TiPt2S2Se4 (space group P3m1), under biaxial strain of -1% in the (0001) plane
functional: rVV10
lowest Γ-point phonon frequency excluding acoustic modes (imaginary reported as negative): 26.04 cm^-1

MoTa2V3C3 (space group P3m1)
functional: PBEsol
single-crystal elastic constant C33: 470.7 GPa
single-crystal elastic constant C44: 99.20 GPa
VRH Poisson's ratio: 0.277
longitudinal wave velocity of the polycrystalline aggregate: 6.538 km s⁻¹
transverse elastic wave velocity in the polycrystal: 3.632 km s⁻¹
Debye temperature from elastic constants: 527.2 K

Cs2KIrO6 (space group Fm-3m)
functional: r²SCAN
remark: without LO-TO splitting
highest Γ-point phonon frequency: 775 cm^-1

CsCP (space group R3m)
functional: PET-OMat-S (machine-learned potential)
Voigt–Reuss–Hill shear modulus: 2.50 GPa
isotropic Young's modulus in the Voigt–Reuss–Hill (VRH) scheme: 6.65 GPa
max. Γ phonon freq. (computed cell): 1188 cm^-1
VRH Poisson's ratio: 0.332
longitudinal wave velocity of the polycrystalline aggregate: 2.086 km s⁻¹
transverse elastic wave velocity in the polycrystal: 1.046 km s⁻¹

Ta5W3 (space group Cmmm)
functional: PBEsol
electronic DOS in a window of about ±0.2 eV centered on the Fermi energy: 0.890 states/eV per atom

SnIn4Te7 (space group P-3m1)
functional: r2SCAN+rVV10
remark: without LO-TO splitting
highest Γ-point phonon frequency: 159 cm^-1

MnInSn (space group Pmmm)
functional: r²SCAN
average volume per atom: 22.8 Å^3/atom

PbCdSn2Se4 (space group P2/m)
functional: PBEsol
remark: without LO-TO splitting
highest Γ-point phonon frequency: 152 cm^-1

V2CuS4 (space group Imm2), at a pressure of 20 GPa
functional: HSEsol
calculated Eg: 0.00 eV
experiment: V2CuS4 (spinel, Fd-3m) at ambient pressure: band gap 0 eV (a metal, no gap)

Ba2RuInO6 (space group Fm-3m), under biaxial strain of +1.5% in the (111) plane, other dimensions fixed
functional: r²SCAN
remark: not the ground state; without LO-TO splitting
highest Γ-point phonon frequency: 727 cm^-1

Pb2SnSe2Te (space group P-3m1), under biaxial strain of +4.5% in the (10-10) plane, other dimensions fixed
functional: rev-vdW-DF2
total energy per atom referenced to zero strain: 36.89 meV/atom
average in-plane stress (σxx + σyy)/2 (tensile > 0): 3.735 GPa

SrNbNO2 (space group P4mm)
functional: HSE06
calculated Eg: 3.14 eV
experiment: SrNbNO2 (alloy, I4/mcm): band gap 1.9 eV (optical absorption edge)

A15 Nb3Pt (space group Pm-3n)
functional: LDA
average volume per atom: 16.8 Å^3/atom
experiment: volume 17.16 Å³/atom (diffraction)

marcasite-type ruthenium diantimonide
functional: r²SCAN
remark: without LO-TO splitting
highest Γ-point phonon frequency: 243 cm^-1

PbMg4SeTe4 (space group I4/mmm)
functional: HISS
calculated minimum direct energy gap: 1.676 eV
reciprocal of the direction-averaged inverse hole effective mass: 0.291 mₑ

Sr2IrPtIn4 (space group Amm2)
functional: HSE06
formation energy per atom: -0.63 eV/atom

MgZnSeTe (space group Cc)
functional: PET-OMat-S (machine-learned potential)
Voigt–Reuss–Hill shear modulus: 18.60 GPa
isotropic Young's modulus in the Voigt–Reuss–Hill (VRH) scheme: 48.83 GPa
max. Γ phonon freq. (computed cell): 276.1 cm^-1
Zn2SeTe–Mg2SeTe mixing energy (I-42d endmembers as reference): 8.151 meV/atom
VRH Poisson's ratio: 0.312
longitudinal wave velocity of the polycrystalline aggregate: 3.972 km s⁻¹

tetragonal strontium acetylide (space group I4/mmm), under biaxial strain of -1.2% in the (110) plane
functional: HSE06
out-of-plane strain ε⊥ for the (110) orientation: 0.463 %

Ti3IrGa5 (space group P-62m)
functional: PBEsol
average volume per atom: 15.4 Å^3/atom

Li2TiN2 (space group P-3m1), +1.2% uniaxial deformation along [1-100]
functional: LDA+U
average volume per atom: 8.5 Å^3/atom

P2S3 (diphosphorus trisulfide) (space group P2_1/c)
functional: PET-OMAD-S+D3(BJ) (machine-learned potential)
remark: doubtful: it relaxed to a cell whose proportions differ from the given one's by over 8%
average volume per atom: 19.1 Å^3/atom

Ti2Ag (space group I4/mmm), -1.5% axial strain along [001] at fixed cross-section
functional: HSE12s
calculated Eg: 0.00 eV

CrMn2Ru (space group Fm-3m), with the lattice vectors of CrMn2Ni
functional: r²SCAN
remark: doubtful: a control may not isolate what it is meant to, or may not be quite as described
lowest Γ-point phonon frequency excluding acoustic modes (imaginary reported as negative): 173.0 cm^-1

MgZn7S6O2 (space group P3m1)
functional: PBEsol
average electronic part of the relative permittivity: 5.758
direction-averaged n(0): 2.400
ne − no: 0.052

TiSTe (space group P3m1)
functional: rVV10
remark: without LO-TO splitting
highest Γ-point phonon frequency: 333 cm^-1

SiGe5 (space group Imm2)
functional: LDA
average volume per atom: 21.4 Å^3/atom

YBiO2I2 (space group P4mm)
functional: optB88-vdW
average volume per atom: 24.8 Å^3/atom

BaZnSi3 (space group I4mm)
functional: r²SCAN
electronic DOS in a window of about ±0.2 eV centered on the Fermi energy: 0.296 states/eV per atom
direction-averaged Drude plasma frequency: 5.967 eV
in-plane Drude plasma frequency: 7.124 eV
ρ0λ averaged over transport directions: 14.07 10⁻¹⁶ Ω m²
resistivity–mean free path product in the basal plane: 10.30 10⁻¹⁶ Ω m²

Pb4ZnS5 (space group I4), with the lattice vectors of Pb4CdS5
functional: DD-PBE0
calculated Eg: 1.66 eV

CsRbNaAlH6 (space group F-43m), -1% biaxial strain in the (001) plane
functional: PBEsol
remark: without LO-TO splitting
highest Γ-point phonon frequency: 1454 cm^-1

Na5Ga2 (space group R-3m)
functional: SevenNet-0 (machine-learned potential)
Voigt–Reuss–Hill shear modulus: 5.19 GPa
isotropic Young's modulus in the Voigt–Reuss–Hill (VRH) scheme: 14.01 GPa
single-crystal elastic constant C11: 27.25 GPa
single-crystal elastic constant C12: 12.51 GPa
single-crystal elastic constant C13: 8.25 GPa
single-crystal elastic constant C33: 26.96 GPa

HfZrS3Te (space group P3m1)
functional: rVV10
electronic DOS in a window of about ±0.2 eV centered on the Fermi energy: 0.275 states/eV per atom
Voigt–Reuss–Hill shear modulus: 18.84 GPa
isotropic Young's modulus in the Voigt–Reuss–Hill (VRH) scheme: 47.90 GPa
single-crystal elastic constant C11: 104.4 GPa
single-crystal elastic constant C12: 24.06 GPa
single-crystal elastic constant C13: 12.60 GPa